Computed values

trigonal SnPtS4 (P-3m1, no. 164) (uniaxial [1-100] strain of +1.5%) was studied in r²SCAN+D3(BJ), where its E(ε) − E(0) equals 2.122 meV per atom and its σ (uniaxial, tension positive) equals 2.206 GPa. rhombohedral LiCaSeCl (R3m, no. 160) was studied in PBEsol (remark: doubtful), where its hole effective mass mh* harmonically averaged over directions equals 2.398 m₀. Within r²SCAN, monoclinic Li2AcAlTe2SeS (Cm, no. 8) is found to have a mean bond length at the Se site for 3-fold coordination of 2.669 Å and a mean bond length at the Te site for 3-fold coordination of 2.701 Å. tetragonal CuTl3P2Te2 (P-4m2, no. 115) (keeping the CuIn3P2Te2 lattice) was studied in PET-OMat-S+D3(BJ) (machine-learned potential), where its minimum optical phonon frequency ω_min at the Γ point (imaginary modes negative) equals 14.83 cm-1. Within r²SCAN, BaInGeH (P3m1) is found to have an atomic volume of 23.9 Å³/atom. orthorhombic HgAs2 (Fmmm, no. 69) was studied in PBEsol, where its ρ_calc equals 8.790 g/cm³, its average nearest-neighbor distance equals 2.704 Å, its cell length a equals 3.387 Å, its unit-cell parameter b equals 5.155 Å, its c lattice constant equals 15.17 Å and its first-shell ⟨d⟩ at the As site equals 2.514 Å. Within r²SCAN+D4, orthorhombic BeHgZnS3 (Imm2, no. 44) (remark: without LO-TO splitting) is found to have a highest Γ-point phonon frequency of 546 cm-1. Within SG4, cubic CuPbBi (F-43m, no. 216) (3 GPa) is found to have a minimum optical phonon frequency ω_min at the Γ point (imaginary modes negative) of 84.93 cm-1. cubic aluminium vanadate (AlVO4) (F-43m, no. 216) (+2% (001) biaxial strain) was studied in r²SCAN (remark: without LO-TO splitting), where its highest Γ-point phonon frequency equals 1040 cm-1. Within PET-OMat-S (machine-learned potential), tetragonal AuIn3As2Te2 (P-4m2, no. 115) (applied [110]–[001] shear of +4.5%) (remark: without LO-TO splitting) is found to have a highest Γ-point phonon frequency of 198 cm-1. Within r²SCAN+SOC, L12 MnPd3 is found to have a DOS within ~0.2 eV of EF of 0.783 states/eV per atom, a highest spin magnetic moment among all atomic sites of 4.143 μ_B and a largest single-atom μ_orb (magnitude) of 0.016 μ_B. Experiment gives MnPd3 (I4/mmm) an ordered moment of 4 μB (powder, for Mn, neutron diffraction). Within rev-vdW-DF2, tetragonal ZrNbGe2Sb2 (P4mm, no. 99) is found to have a DOS within ~0.2 eV of EF of 0.303 states/eV per atom.